| formula | symmetry | case | theory | remark | highest-frequency Γ mode without LO–TO splitting [1/cm] | measured |
|---|---|---|---|---|---|---|
| VRuIr6 | P4/mmm, tetragonal | - | MACE-MPA-0 (machine-learned potential) | without LO-TO splitting | 197 | - |
| Ba2AgO2Br | R-3m, rhombohedral | - | DFT-PBEsol | without LO-TO splitting | 545 | - |
| YScAu2Ge2 | P3m1, trigonal | ε_biax = +0.8% in the (0001) plane | PET-OMat-S (machine-learned potential) | without LO-TO splitting | 220 | - |
| SrHfAs2O8 | P-3m1, trigonal | - | PET-OMat-S (machine-learned potential) | without LO-TO splitting | 962 | - |
| Ca2SnTe3 | Immm, orthorhombic | - | DFT-PBEsol | without LO-TO splitting | 178 | - |
| gamma-MoC | - | ε_biax = -2% in the (0001) plane | DFT-r2SCAN | without LO-TO splitting | 632 | - |
| Y4FeRuNi2 | I4/mmm, tetragonal | (110) biaxial strain, ε∥ = -2.25%, ε⊥ = 0 | PET-OMat-S (machine-learned potential) | without LO-TO splitting | 220 | - |
| SiC | C2/m, monoclinic | uniaxially strained by -3.6% along [100], zero transverse strain | DFT-r2SCAN | without LO-TO splitting | 1007 | unstrained SiC (3-layer polytype, F-43m): highest zone-centre phonon 795 cm⁻¹ (Raman) |
| TiSn2O6 | P-31m, trigonal | - | DFT-HSE06 | without LO-TO splitting | 736 | - |
| GaAl2N3 | I4/mmm | - | DFT-r2SCAN | without LO-TO splitting | 745 | - |
| Nb2V3Al | R-3m, rhombohedral | ε_biax = +1.2% in the (11-20) plane | PET-OMAD-S (machine-learned potential) | without LO-TO splitting | 424 | - |
| Cd2AuZn3 | R-3m, rhombohedral | - | MACE-MPA-0 (machine-learned potential) | without LO-TO splitting | 248 | - |
| ordered Mg0.4Zn0.6Se0.8Te0.2 | R3m, rhombohedral | -1.2% strain applied along the [1-100] axis | DFT-PBEsol | without LO-TO splitting | 336 | - |
| CuAlS2 | P-4m2, tetragonal | - | DFT-r2SCAN | without LO-TO splitting | 458 | CuAlS2 (I-42d): highest zone-centre phonon 446 cm⁻¹ (single crystal, 300 K, Raman scattering) |
| Sr2HfO4 | Pbam, orthorhombic | (001) biaxial strain, ε∥ = +3%, ε⊥ = 0 | DFT-HSE06 | without LO-TO splitting | 612 | - |
| Ga2Al2N3As | P3m1, trigonal | ε_biax = +2% in the (0001) plane | DFT-PBEsol | without LO-TO splitting | 674 | - |
| Na2CdSnSe4 | I-4, tetragonal | - | MACE-MPA-0 (machine-learned potential) | without LO-TO splitting | 208 | - |
| BaRaCaWO6 | F-43m, cubic | - | DFT-PBEsol | without LO-TO splitting | 822 | - |
| La3YBi4 | Cmmm | +4.5% shear strain between [100] and [001] | DFT-HSE06 | without LO-TO splitting | 155 | - |
| Ga2AlPSb2 | P3m1, trigonal | ε_biax = -2% in the (10-10) plane | DFT-r2SCAN | without LO-TO splitting | 365 | - |
| Rb2NaCaF6 | Fm-3m, cubic | at p = 9 GPa | HISS | without LO-TO splitting | 526 | - |
| CoN | F-43m | -3% uniaxial strain along [110] | DFT-PBEsol | without LO-TO splitting | 652 | - |
| SrBePH | P3m1, trigonal | in the unit cell of CaBePH | DFT-PBEsol | without LO-TO splitting | 1456 | - |
| Sc2ZnAl3 | R-3m, rhombohedral | - | DFT-PBEsol | without LO-TO splitting | 453 | - |
| CaCd2Zn2Se5 | R3m, rhombohedral | - | DFT-PBEsol | without LO-TO splitting | 265 | - |
| TiCuZnAl | Pmmm, orthorhombic | - | DFT-HSE06 | doubtful: it relaxed to a cell whose proportions differ from the given one's by over 8%; without LO-TO splitting | 381 | - |
| Ti5Ir | Cmmm | - | DFT-HSE06 | without LO-TO splitting | 275 | - |
| Sr2ZnPBi | P21/m, monoclinic | - | DFT-PBEsol | without LO-TO splitting | 363 | - |
| CaOCl | C2/m, monoclinic | - | rVV10 | without LO-TO splitting | 816 | - |
| LaFe2C2 | I4/mmm, tetragonal | ε_biax = +4.5% in the (001) plane | DFT-r2SCAN | without LO-TO splitting | 563 | - |
| MgB2GeN4 | I-42m, tetragonal | -2.4% strain applied along the [100] axis | DFT-PBEsol | without LO-TO splitting | 929 | - |
| ScOF | F-43m, cubic | - | DFT-r2SCAN | without LO-TO splitting | 479 | - |